Compound	Symmetry	Theory	Remark	Cell volume per atom [Å^3/atom]	measured
trigonal GaAl₅N₆	P31m	PBE	-	10.8	-
3R-InCuO₂	-	MACE-MPA-0 (machine-learned potential)	-	14.4	volume = 13.60 Å³/atom (diffraction)
rhombohedral PbSiAs₂	R3m	PBE+D3(BJ)	-	28.2	-
Hf3Nb5C7N	Amm2	PBE	-	11.6	-
rhombohedral AlGa₃PAs₃	R3m	PBEsol	-	22.1	-
Co3Ir	Pm-3m	r2SCAN	doubtful	12.1	-
CoNiPd2Si8	Pmmm	r2SCAN	-	14.2	-
trigonal Hg₈SeS₃Te₄	P3m1	LDA	-	29.6	-